{"formula": "Mg₅Ag₂Zn", "sg": "Pbam", "xc": "r2SCAN-L", "density of states within about 0.4 eV of the Fermi energy [states/eV per atom]": 0.295}
{"formula": "(0 0 1)-oriented CdTe surface", "sg": "Pnma", "case": "7.7 Å thick", "xc": "PBEsol", "remark": "doubtful: the cells may differ in a second way, such as a distortion that only some of them made, so their differences needn't come from the stated change", "calculated lowest direct bandgap [eV]": 1.547, "lab value": "bulk CdTe (F-43m): band gap 1.44 eV"}
{"formula": "TaMoN", "sg": "P4/nmm", "case": "substitutional lanthanum on the tantalum site, site fraction 1/8", "xc": "PBEsol", "substitution energy E_sub [eV]": 1.67}
{"formula": "VGe", "sg": "P213", "case": "(001) surface, 7.2 Å film", "xc": "WC", "work function φ [eV]": 4.13}
{"formula": "(1 0 1)-oriented Ta₄NbW surface", "sg": "P4/mmm", "case": "9.3 Å thick", "xc": "TM", "work function φ [eV]": 3.92}
{"formula": "n = 3 Ruddlesden–Popper Sr₄Ti₃O₁₀", "case": "substitutional yttrium on the strontium site (9-fold site), with 12.5% yttrium", "xc": "PBEsol", "calculated occupied-unoccupied gap [eV]": 0.000}
{"formula": "Pt₂SeS", "sg": "P4/mmm", "xc": "SevenNet-l3i5 (machine-learned potential)", "isotropic shear modulus μ (Hill approximation) [GPa]": 30.59, "Young's modulus (Voigt–Reuss–Hill average) [GPa]": 85.42, "enthalpy of mixing ΔH_mix from the Fm-3m end members PtS and PtSe [meV/atom]": 12.49, "VRH Poisson's ratio": 0.397, "aggregate compressional wave velocity VP [km s⁻¹]": 3.885, "S-wave velocity of the polycrystalline material [km s⁻¹]": 1.609}
{"formula": "Cs2PdTe2", "sg": "Immm", "case": "(010) surface, 12.3 Å film", "xc": "r²SCAN", "surface energy σ [J/m²]": 0.36}
{"formula": "Cd₃ZnSe₂Te₂", "sg": "Pmm2", "case": "substitutional gallium on the cadmium site (site 1 of 3), site fraction 1/12", "xc": "PBEsol", "substitution energy E_sub [eV]": 0.81}
{"formula": "Cd₂HgSe₂Te", "sg": "Imm2", "xc": "PET-OMAD-S (machine-learned potential)", "B0 [GPa]": 47}
{"formula": "PdNi3N", "sg": "Cm", "case": "neutral Ni vacancy (site 2 of 4), 30-atom cell", "xc": "optPBE-vdW", "remark": "doubtful: the average over energy may be far from the value at the Fermi level itself, and can even change the other way", "density of states within about 0.4 eV of the Fermi energy [states/eV per atom]": 1.046}
{"formula": "CsLiTeBr5Cl", "sg": "P1", "xc": "HSE06", "V/N [Å³/atom]": 38.7}
{"formula": "Ag₂HgSiS₄", "sg": "Pmn2₁", "xc": "HSE06", "strong optical absorption onset E_onset at 10 μm⁻¹ [eV]": 3.236, "reflectivity at 589 nm [%]": 19.51, "n at 589 nm": 2.580, "k (589 nm)": 0.057, "n at 193 nm": 2.421, "k (193 nm)": 1.199}
{"formula": "(1 1 0)-oriented Pt₅Al surface", "sg": "P4/mmm", "case": "9.8 Å thick", "xc": "PBEsol", "surface energy σ [J/m²]": 2.04}
{"formula": "In3GaAs4", "sg": "Amm2", "case": "Ge substituting for In (site 2 of 4), 1 in 12", "xc": "HSE06", "calculated occupied-unoccupied gap [eV]": 0.000}
{"formula": "Ru₄Al₃B₂", "sg": "P4/mmm", "xc": "HSE12s", "density of states within about 0.4 eV of the Fermi energy [states/eV per atom]": 0.168}
{"formula": "Mg₄Zn₃CdTe₈", "sg": "C2", "xc": "SCAN+rVV10", "remark": "doubtful: it includes the strain energy of another functional's geometry", "enthalpy of mixing ΔH_mix from the I-42d end members MgZnTe₂ and MgCdTe₂ [meV/atom]": 2.914}
{"formula": "(1 1 0)-oriented YCuSi₃ surface", "sg": "P2/m", "case": "8.4 Å thick", "xc": "OFR2", "work function φ [eV]": 3.91}
{"formula": "HfSn₄S₆Se₄", "sg": "P3m1", "xc": "r2SCAN+D3(BJ)", "calculated largest energy gap near the Fermi level [eV]": 0.611, "calculated occupied-unoccupied gap [eV]": 0.611}
{"formula": "CaPtF6", "sg": "R-3", "case": "Lu substituting for Ca, 1 in 4", "xc": "PBEsol", "substitution energy E_sub [eV]": -0.56}
{"formula": "Ta₃MoAsP₃", "sg": "Amm2", "xc": "r²SCAN", "density of states within about 0.4 eV of the Fermi energy [states/eV per atom]": 0.318}
{"formula": "Ba₂Mg₁₇", "sg": "R-3m", "case": "neutral missing magnesium atom (10-fold site), 38-atom host supercell, Ba-rich regime", "xc": "PBEsol", "defect formation energy [eV]": 0.89}
{"formula": "Sr₂HfS₄", "sg": "Pbam", "case": "substitutional tellurium on the sulfur site (next to 2 Hf), site fraction 1/16", "xc": "DD-r2SCANH", "calculated largest energy gap near the Fermi level [eV]": 2.778, "calculated occupied-unoccupied gap [eV]": 2.778}
{"formula": "W₂Mo₂S₅Te₃", "sg": "P3m1", "xc": "N12", "calculated occupied-unoccupied gap [eV]": 0.024}